compound; symmetry; case; functional; remark; ΔH_f [eV per atom]; lab value
Cr3V3Si2; R32, rhombohedral; -; GGA-PBEsol; -; -0.52; -
vacancy-ordered double perovskite cesium chlorostannate; Fm-3m, cubic; -; GGA-PBEsol; -; -1.59; -
ordered Ba0.5Sr0.5Ti0.5Zr0.5O3; Pmmm, orthorhombic; -; MACE-MPA-0 (machine-learned potential); -; -3.29; -
ordered InTe0.25Se0.25S0.5; Cm, monoclinic; -; r2SCAN+D4; doubtful: it includes the strain energy of another functional's geometry; -0.63; -
PtNa2H6; Fm-3m, cubic; -; GGA-PBEsol; -; -0.40; -
MgH4ZnO4; P2/m; -; MACE-MPA-0+D3(BJ) (machine-learned potential); -; -1.63; -
ordered Hf0.5Zr0.5Se0.5S2.5; -; two-dimensional crystal; SevenNet-0 (machine-learned potential); -; -1.17; -
HfSiZrTiO8; Pmm2, orthorhombic; -; GGA-PBE; -; -3.06; -
Cu2ZnSnSe3S; P1; -; PET-OMAD-S+D3(BJ) (machine-learned potential); -; -0.36; -
AlInS3; R3c, rhombohedral; -; GGA-PBE; -; -0.76; -
In2TlI3; -; two-dimensional crystal; r²SCAN; doubtful: it includes the strain energy of another functional's geometry; -0.66; -
CuSnO2; P4mm, tetragonal; -; vdW-DF-cx; -; -0.90; -
ordered Sc0.5Al0.5N; P4/mmm, tetragonal; -; DFT-LDA; doubtful: it includes the strain energy of another functional's geometry; -1.79; -
ordered ZnS0.75Se0.25; Amm2, orthorhombic; -; r²SCAN; doubtful: it includes the strain energy of another functional's geometry; -0.96; -
Al2ScInO6; R3, rhombohedral; -; GGA-PBEsol; -; -2.86; -
FePSe3; R-3, rhombohedral; two-dimensional crystal, 1 monolayer; DFT-LDA; doubtful: it includes the strain energy of another functional's geometry; -0.15; -
Ti3CN2; C2/m, monoclinic; -; DFT-LDA; doubtful: it includes the strain energy of another functional's geometry; -1.84; -
RuRe; P-3m1, trigonal; -; PET-OMat-S (machine-learned potential); -; -0.03; -
zinc blende cadmium(II) telluride; F-43m, cubic; -; GGA-PBE; doubtful: it includes the strain energy of another functional's geometry; -0.43; formation enthalpy = -24.33 kcal/mol (ZnS type, 298 K)
HfZr2GeO8; Pmmm; -; GGA-PBE; doubtful: it includes the strain energy of another functional's geometry; -2.89; -
VBC; P-6m2, hexagonal; -; PET-OMat-S (machine-learned potential); -; -0.17; -
Sn3MoO8; Cmmm, orthorhombic; -; vdW-DF2; doubtful; -1.75; -
ordered Sc0.75Al0.25N; C2/m, monoclinic; -; SevenNet-l3i5 (machine-learned potential); -; -1.70; -
ordered In0.5Ga0.5Se; R3m, rhombohedral; -; PET-OMat-S+D3(BJ) (machine-learned potential); -; -0.50; -
ordered Ba0.5Sr0.5Cl2; P4/mmm, tetragonal; -; r²SCAN; doubtful: it includes the strain energy of another functional's geometry; -2.85; -
ordered Hf0.5Zr0.5Si0.5Ge0.5O4; I-4m2, tetragonal; -; DFT-LDA; -; -3.29; -
ordered In0.5Ga0.5S; P-3m1, trigonal; -; PBE+D3; doubtful: it includes the strain energy of another functional's geometry; -0.66; -
VTi2HfO8; P2/m, monoclinic; -; GGA-PBEsol; -; -3.04; -
HfZr3O8; C222; -; GGA-PBEsol; -; -3.55; -
ordered TiNCl0.5Br0.5; Pmm2, orthorhombic; two-dimensional crystal, 1 monolayer; PBE+D3(BJ); -; -1.52; -
tetragonal molybdenum monoboride; -; -; SevenNet-0 (machine-learned potential); -; -0.60; formation enthalpy = -0.538 eV per atom (at 298 K)
AgCuBr2; R3m, rhombohedral; -; RPBE; doubtful: it includes the strain energy of another functional's geometry; -0.27; -